## GaAlAsN (#156)
DFT-HSE06 results
electronic DOS in a window of about ±0.2 eV centered on the Fermi energy: 0.053 states/eV per atom

## CoCrF$_{6}$ (#148), using the CoWF$_{6}$ cell parameters
DFT-HSE06 results
remark: doubtful
calculated band gap: 1.81 eV

## Ti$_{4}$AgAl$_{3}$ (#139), using the Sc$_{4}$AgAl$_{3}$ cell parameters
DFT-HSE06 results
electronic DOS in a window of about ±0.2 eV centered on the Fermi energy: 0.647 states/eV per atom

## Ag$_{2}$BiGaS$_{4}$ (#82)
MACE-MPA-0 (machine-learned potential) results
cell volume per atom: 25.6 Å^3/atom

## ScGaAlN3 (I4mm)
DFT-PBEsol results
remark: doubtful
total (electronic + ionic) dielectric constant: 63.6

## Cd2HgZn3O6 (P3m1), on the lattice of Mg2HgZn3O6
DFT-r2SCAN results
mean nearest-neighbour distance: 1.960 angstrom
⟨d$_{NN}$⟩ (Cd site, 4-fold coordination): 2.097 angstrom

## FrK$_{2}$TaO$_{4}$ (#121)
DFT-PBEsol results
remark: without LO-TO splitting
highest-frequency Γ mode without LO–TO splitting: 818 cm⁻¹

## Ag2O3 (Fdd2), -2% biaxial strain in the (100) plane
r2SCAN0 results
cell volume per atom: 11.9 Å^3/atom
lab value: unstrained Ag2O3 (Fdd2): volume = 12.36 Å³/atom (diffraction)

## ordered MgSe$_{0.5}$Te$_{0.5}$ (#122), pressurized to 6 GPa
PET-MAD-S 1.6 (machine-learned potential) results
orientation-averaged phonon thermal conductivity at 300 K: 5.190 W m-1 K-1
phonon thermal conductivity κ$_{ph}$ in the plane normal to c at 300 K: 5.273 W m-1 K-1
lattice thermal conductivity κ$_{L}$ along c at 300 K: 5.025 W m-1 K-1
mean κ$_{lat}$ of the monoisotopic crystal at T = 300 K: 5.348 W m-1 K-1

## ZrAu$_{5}$Sb (#123)
DFT-r2SCAN results
density: 13.87 g/cm3
mean nearest-neighbour distance: 2.913 angstrom
unit-cell edge length a: 4.218 angstrom
c-axis lattice parameter: 8.059 angstrom
average distance from the Au site to the atoms in its nearest-neighbour shell: 2.945 angstrom

## carbon ditelluride (CTe$_{2}$) (#205)
rVV10 results
formation energy: 1.09 eV atom⁻¹

## Hf$_{2}$SnPbO$_{8}$ (#5)
DFT-r2SCAN results
cell volume per atom: 11.7 Å^3/atom